DFT results

Formula  Symmetry  System  Method  Remark  Result  lab value
MgSe6Zn5  P3m1, #156  +0.8% (10-10) biaxial strain  DFT (LDA)  -  volume 22.5 Å³/atom  -
GaB5P6  Cm  +1.5% biaxial strain in the (001) plane  GFN1-xTB (tight binding)  -  calculated band gap 0.38 eV  -
In2Ga3AlAs6  Cm  +1% uniaxial strain along [100]  DFT-PBEsol  -  lattice constant a 13.76 Å; lattice constant b 4.098 Å; lattice constant c 11.61 Å; density 5.142 g/cm³; mean distance to the nearest neighbour 2.484 Å; shortest distance from As to its first shell of neighbours 2.432 Å  -
AsSn  Fm-3m, #225  lattice fixed to that of SnP  DFT (r2SCAN)  -  density of states within about 0.2 eV of the Fermi level 0.271 states/eV per atom; mean Fermi velocity 16.42 10⁵ m/s  -
HNdS  P4/nmm, #129  -  LDA (VWN)  -  net moment 1.01 μB/atom  -
ordered Hf0.5Zr0.5Se2  I-4m2, #119  -  DFT-PBEsol  -  density 6.414 g/cm³; mean distance to the nearest neighbour 2.632 Å; lattice constant a 5.270 Å; lattice constant c 10.92 Å; mean distance from the Se site to its 3 nearest neighbours 2.638 Å  -
cuprite (Cu2O)  -  -2% [110] uniaxial strain  DFT-PBEsol  -  mean electron mass 0.97 m_e  unstrained Cu2O (cuprite, Pn-3m): electron mass 1 m_e (single crystal, 1.2 K, magneto-absorption up to 32 T with exciton level fit)
As2Co2Cs2O7  Cm, #8  -  PBE+U  -  energy of formation -1.66 eV/atom  -
Hg2IP  R3m, #160  -1.2% [11-20] uniaxial strain  PBE+D3(BJ)  -  lattice constant a 4.388 Å; lattice constant c 23.02 Å; density 7.332 g/cm³; mean distance to the nearest neighbour 2.609 Å; shortest distance from Hg to its first shell of neighbours 2.443 Å; longest distance from Hg to its first shell of neighbours 2.530 Å  -
BaO6PbSn2  Amm2, #38  -4.5% (100) biaxial strain  DFT-PBEsol  -  energy relative to the unstrained cell 61.42 meV/atom; mean in-plane stress, positive in tension -17.36 GPa  -
NbO6Sn2Zr  Pmm2, #25  lattice fixed to that of Ge2ZrNbO6  DFT-PBEsol  -  density of states within about 0.2 eV of the Fermi level 0.204 states/eV per atom  -
CGe5  P3m1, #156  -  DFT-PBEsol  doubtful  density of states within about 0.2 eV of the Fermi level 0.079 states/eV per atom  -
ordered Hf0.4Zr0.6O2  R-3m, #166  under 7.5 GPa  DFT-PBE  -  lattice constant a 3.571 Å; lattice constant c 43.74 Å; density 8.152 g/cm³; mean distance to the nearest neighbour 2.180 Å; shortest distance from Zr to its first shell of neighbours 2.190 Å; longest distance from Zr to its first shell of neighbours 2.202 Å  -
HfLi8O6  R-3, #148  +3% strain along [0001], no Poisson relaxation  DFT-PBE  -  calculated smallest direct gap 5.274 eV  -
β-NaFeO2-type InLiSe2  -  -3% (010) biaxial strain  WC  -  mean electron mass 0.21 m_e  -
α-Co  -  +1.6% (0001) biaxial strain, out-of-plane dimension fixed  PET-OMat-S (machine-learned potential)  without LO-TO splitting  top optical phonon 254 cm-1  -
Fe7Ni  Cmmm, #65  -  DFT-PBEsol  -  calculated band gap 0.00 eV  -
CdGaOs2Zn4  R-3m, #166  -  RPBE  -  volume 15.4 Å³/atom  -
ordered Ge0.5Si0.5Sb  R3m, #160  -  DFT (LDA)  -  volume 30.6 Å³/atom  -
EuGeN2  P3m1, #156  -2% (0001) biaxial strain  DFT-PBEsol  doubtful  density of states within about 0.2 eV of the Fermi level 0.706 states/eV per atom; spin polarisation near the Fermi level 88.75 %  -
CTaZr  P3m1, #156  -  PET-OMat-S (machine-learned potential)  -  bulk modulus 167 GPa  -
O6PbSc2Zr  P2_1/c, #14  -  DFT-PBE  -  calculated band gap 1.51 eV  -
InGa2Sb2As  Imm2  -  LAK  doubtful: it includes the strain energy of another functional's geometry  energy of formation -0.30 eV/atom  -
ilmenite-type MnO3Sn  R-3, #148  -0.75% [1-100] uniaxial strain  DFT-PBEsol  -  volume 11.9 Å³/atom  unstrained MnO3Sn (R-3): volume 12.02 Å³/atom (diffraction)
Pb2Sn2Ti2Zr  Fmmm, #69  -  DFT-PBE  -  density 8.536 g/cm³; mean distance to the nearest neighbour 2.962 Å; lattice constant a 5.883 Å; lattice constant b 9.857 Å; lattice constant c 11.26 Å; mean distance from the Pb site to its 9 nearest neighbours 3.231 Å  -
AgAs2CuS2  Pmn2_1, #31  +1% (001) biaxial strain  DFT-PBE  -  volume 22.1 Å³/atom  -
Cr3Si-type AsV3  -  +0.5% (110) biaxial strain  DFT-PBEsol  -  density 7.354 g/cm³; mean distance to the nearest neighbour 2.406 Å; shortest distance from As to its first shell of neighbours 2.609 Å; longest distance from As to its first shell of neighbours 2.624 Å; strain normal to the (110) plane -0.394 %  -
AgPtTa3W3  Pmmm, #47  -  PET-MAD-S 1.6 (machine-learned potential)  -  shear modulus (Hill average) 75.22 GPa; Young's modulus (Hill average) 203.5 GPa; Poisson's ratio (Hill average) 0.353; longitudinal speed of sound in a polycrystal 4.346 km/s; transverse speed of sound in a polycrystal 2.073 km/s; elastic Debye temperature 272.3 K  -
Nb2O9Pb3Zr  Cmm2, #35  -  DFT-PBE  -  density of states within about 0.4 eV of the Fermi level 0.287 states/eV per atom  -
HgTe7Zn6  R3m, #160  -  PET-OMAD-S (machine-learned potential)  -  volume 28.9 Å³/atom  -
In4Se3S  P3m1  -  GW (G0W0@PBE)  -  calculated smallest direct gap 1.008 eV  -
cubic BaTiO3  Pm-3m  -  r²SCAN+rVV10  -  mean electron mass 0.63 m_e  BaTiO3 (P4mm): electron mass 6.5 m_e (n-type)